First-principles data

Ge4SSe3 (Cm) | DFT (r2SCAN) | cell volume per atom 28.6 Å^3/atom
Sn2Ge3C (P3m1) | DFT-PBEsol | cell volume per atom 22.3 Å^3/atom
Sr2Cd2In6O12Te (Fmm2) | DFT-PBEsol | cell volume per atom 21.4 Å^3/atom
Cd4SSe3 (Pm) | r2SCAN+rVV10 | cell volume per atom 27.7 Å^3/atom
CuHf4Zn (P4/mmm) | r2SCAN+SOC | cell volume per atom 19.0 Å^3/atom
Rh9Sb2Ti (P-3m1) | r2SCAN+SOC | cell volume per atom 14.7 Å^3/atom
CoSi (Pnma), uniaxial strain ε = +1% along [010] | GFN1-xTB (tight binding) (remark: doubtful: it relaxed to a cell whose proportions differ from the given one's by over 8%) | cell volume per atom 12.6 Å^3/atom
HfPtZn (Cmcm) | DFT (LDA) | cell volume per atom 16.3 Å^3/atom
Ge3O8Sn (Immm) | optB88-vdW | cell volume per atom 10.5 Å^3/atom
CoHf2IrLa (Cmcm) | BEEF-vdW | cell volume per atom 21.5 Å^3/atom
AsHf2Mg2P3 (Pm) | DFT-PBEsol | cell volume per atom 18.7 Å^3/atom
AsCa2Ir3 (R-3m) | SevenNet-l3i5 (machine-learned potential) | cell volume per atom 18.3 Å^3/atom
F5KZr (Immm), -1% biaxial strain parallel to (001) | DFT (r2SCAN) | cell volume per atom 19.8 Å^3/atom [experiment: unstrained F5KZr (P-1): volume = 13.64 Å³/atom (293 K, diffraction)]
BaCaY4 (P4/mmm) | SCAN+rVV10 | cell volume per atom 37.6 Å^3/atom
TiHfW2N4 (Pmm2) | MACE-MPA-0 (machine-learned potential) | cell volume per atom 10.3 Å^3/atom
Cu3Ti (Fm-3m) | MACE-MPA-0 (machine-learned potential) | cell volume per atom 13.2 Å^3/atom
AgSbSn (Amm2) | DFT (r2SCAN) | cell volume per atom 24.4 Å^3/atom
CCuLa2Rh (P4/mmm) | PET-MAD-S 1.6 (machine-learned potential) | cell volume per atom 21.7 Å^3/atom
MgPt2In (P4/mmm) | DFT (r2SCAN) | cell volume per atom 16.7 Å^3/atom
AlBNP (P3m1), -0.75% biaxial strain parallel to (0001) | DFT-PBEsol | cell volume per atom 11.3 Å^3/atom
F2O6P2Te (P-3), -0.5% biaxial strain parallel to (0001) | HSE06+D3 | cell volume per atom 14.5 Å^3/atom
ZnSe (R3m) | DFT (r2SCAN) | cell volume per atom 22.7 Å^3/atom [experiment: ZnSe (F-43m): volume = 22.55 Å³/atom (diffraction)]
BMn2 (I4/mcm) | DFT-PBEsol | cell volume per atom 8.5 Å^3/atom [experiment: volume = 9.29 Å³/atom (diffraction)]
SSeZn2 (P-4m2), 3/3 superlattice | r2SCAN+D3(BJ) | cell volume per atom 20.8 Å^3/atom